With r²SCAN+rVV10, we obtain for the (-112) surface plane of Sn4TeS3 (P-1, no. 2) a surface energy of 0.30 J/m2. Calculations on BaAu3Sn4 (P4/mmm, no. 123) with r²SCAN, from the optical spectrum yield a plasma energy of the free electrons of 4.90 eV. Calculations on La4Bi2Te (I4/mmm, no. 139) with r²SCAN+rVV10 yield a shear modulus of 30 GPa and a Young's modulus of 77 GPa. Calculations on LaScCu2Si2 (P-3m1, no. 164) with Meep, on r²SCAN yield a contrast of the mask's dense lines of 92.6 % and a mask's difference in best focus between two pitches of 9.6 nm. With r²SCAN, quasi-harmonic to first order, we obtain for La6Ni6P17 (I-43m) a mean linear thermal expansion at 300 K by r2SCAN of 8.4 10⁻⁶/K, a mean linear thermal expansion from 300 to 1000 K by r2SCAN of 9.2 10⁻⁶/K, a mean Grüneisen parameter at 300 K by r2SCAN of 1.311 and a thermal pressure coefficient at 300 K by r2SCAN of 2.62 MPa/K. With r2SCAN, we obtain for half-Heusler MnPtSn (F-43m) a volume of 19.9 Å³/atom. When it is measured, the volume is 20.48 Å³/atom (diffraction). With MPB, on r²SCAN with the gap of HSE06, we obtain for Sr5Nb4O15 (P-3m1) (gap: HSE06) a shortest wavelength at which a waveguide's dispersion is anomalous of 627 nm. With r2SCAN, we obtain for pyrite-type SiN2 a density of 4.26 g/cm³, an energy above competing phases of 375 meV/atom and a cohesive energy of 5.37 eV/atom. With G0W0 from r²SCAN, we obtain for In3AlAs4 (P-43m) a complexity factor of the holes by G0W0 of 2.1, a hole mass by G0W0, in the lightest direction of 0.56 mₑ, a hole mass by G0W0, in the heaviest direction of 0.56 mₑ, an assured complexity factor of the holes by G0W0 of 2.1 and an assured density-of-states mass of the holes by G0W0 of 0.93 mₑ. Calculations on ScRh6GeP3 (P-6, no. 174) with r2SCAN yield a density of 8.69 g/cm³, an energy above competing phases of 29 meV/atom, a cohesive energy of 5.52 eV/atom and a states at Fermi level of 0.44 per eV per atom. With r2SCAN, we obtain for zircon-type ZrSiO4 a scattering efficiency of the strongest Raman line above 50 cm⁻¹ of 101.3 10⁻⁹ per cm and steradian, a scattering efficiency of all the Raman lines above 50 cm⁻¹, longitudinal ones aside of 309.2 10⁻⁹ per cm and steradian, a share of the strongest Raman line in the spectrum's area of 33 % and a highest vibration at Γ, without the longitudinal shift of 1011 cm⁻¹. As measured, it has a highest zone-centre phonon of 1008 cm⁻¹ (zircon, tetragonal, Raman spectroscopy). Calculations on the (101) surface plane of Zn4Sn2O7(O3) (Imm2, no. 44) with r2SCAN yield a surface energy of 0.65 J/m2. Calculations on MgZr2O5 (Cmcm, no. 63) with HSE06 yield a theoretical band gap of 6.03 eV. With r²SCAN+rVV10, from the Fermi surface, we obtain for TaNb2B6 (P6/mmm) a mean plasma frequency of 8.24 eV. With r²SCAN with independent particles and HSE06's gap, where absorption reaches 1 per μm, we obtain for AlSiTe3 (P-31m, no. 162) (remark: by direct transitions alone, 0.47 eV above the indirect gap) a photon energy at which absorption reaches 1 per μm of 1.97 eV. With r2SCAN, we obtain for Re2C (P63/mmc, no. 194) a density of 18.48 g/cm³, an energy above competing phases of -30 meV/atom, a cohesive energy of 7.65 eV/atom and a states at Fermi level of 0.24 per eV per atom. Calculations on Ag5Al3 (C2/m) with r2SCAN yield a shear modulus of 33 GPa and a Young's modulus of 89 GPa. Calculations on MgBeTe2 (I-42d, no. 122) (temperature: 300, mass of: Mg, mass: 112.4) with Boltzmann equation in r²SCAN+rVV10, with Mg's mass set to 112.4 yield a mean lattice thermal conductivity at 300 K by the Boltzmann equation in r2SCAN, with one element's mass changed of 7.34 W/(m K), a lattice thermal conductivity in its best direction at 300 K by the Boltzmann equation in r2SCAN, with one element's mass changed of 7.76 W/(m K), a lattice thermal conductivity in its worst direction at 300 K by the Boltzmann equation in r2SCAN, with one element's mass changed of 6.49 W/(m K), a ratio of the best direction's lattice thermal conductivity to the worst's at 300 K by the Boltzmann equation in r2SCAN, with one element's mass changed of 1.19, a mean lattice thermal conductivity with one isotope of each element at 300 K by the Boltzmann equation in r2SCAN, with one element's mass changed of 7.70 W/(m K) and a mean width of the phonons, as a share of their frequency, at 300 K by the Boltzmann equation in r2SCAN, with one element's mass changed of 0.70 %. Calculations on Tl2HfSeS2 (P21/m, no. 11) with r²SCAN+rVV10 yield a density of 7.80 g/cm³, an energy above competing phases of -6 meV/atom and a cohesive energy of 4.51 eV/atom. With Boltzmann equation in r²SCAN+rVV10, we obtain for TlPm3Te2 (C2/c, no. 15) a mean width of the phonons, as a share of their frequency, at 300 K by the Boltzmann equation in r2SCAN of 0.49 %. Calculations on Zr3GaO (Cmcm, no. 63) with Meep, on r²SCAN yield a wire-grid extinction ratio at 365 nm of 27.2 dB and a wire-grid transmittance at 365 nm of 65 %. Calculations on PrY3Zn2 (P21/m) with r2SCAN yield a ratio of the second-greatest to the greatest of the three principal plasma energies of 0.86, a share of sunlight that a flat surface absorbs of 42 %, a transmittance of daylight through a film 10 nm thick of 29 %, a plasmonic quality −ε1/ε2 at 633 nm of 0.25, a reflectance at 633 nm of 58 % and a contrast of the reflectance between polarisations at 633 nm of 15 points. With r2SCAN, we obtain for the (001) surface plane of MoCr3 (Cmcm, no. 63) a work function of 4.56 eV. With PBEsol, we obtain for HoCo2Ge2 (I4/mmm, no. 139) a phonon-limited resistivity at 300 K along the best direction of 11.37 μΩ cm, a ratio of the highest to the lowest resistivity by direction of 2.09, a phonon-limited resistivity at 77 K by Ziman's formula of 2.76 μΩ cm, a rise of the phonon-limited resistivity with temperature at 300 K of 0.364 % per K, a Drude lifetime of the electrons at 300 K of 18.6 fs and a plasma energy in PBEsol of 3.88 eV.